Formula & Space group & System & Functional & Volume [Å³/atom] & experimental value \\
\hline
Y3AlO (yttrium aluminum oxide) & Pm-3m, No. 221 & - & OFR2 & 21 & - \\
W-Mo-Ni-Al compound WMoNiAl & F-43m, No. 216 & - & DFT (PBEsol) & 14 & - \\
zinc orthogermanate & Cmmm, No. 65 & - & PBE0 & 10 & Zn2GeO4 (R-3): volume = 13.41 Å³/atom (diffraction) \\
InAu2Sb (indium gold antimonide) & R-3m, No. 166 & +1.6% uniaxial strain along [1-100] & mBEEF & 22 & - \\
CdHfN2 (cadmium hafnium nitride) & R-3m, No. 166 & - & revTPSS & 13 & - \\
RbScZnBr6 & P312 & - & HSE06 hybrid DFT & 35 & - \\
V4Co4SiGe3 & P-43m, No. 215 & at 4 GPa & DFT (PBEsol) & 13 & - \\
ZnSbInS4 & Imma, No. 74 & - & r2SCAN meta-GGA & 23 & - \\
SnHg3S4 & P-43m & - & r2SCAN meta-GGA & 28 & - \\
nickel orthogermanate & Fd-3m, No. 227 & -2% biaxial strain in the (001) plane & r2SCAN+rVV10 & 10 & - \\
anatase TiO2 & I41/amd & +1.5% uniaxial strain along [110] & r2SCAN meta-GGA & 11 & unstrained TiO2 (I41/amd): volume = 11.36 Å³/atom (diffraction) \\
MgBeCd4Se2Te4 & C2 & -1% uniaxial strain along [010] & DFT (PBEsol) & 29 & - \\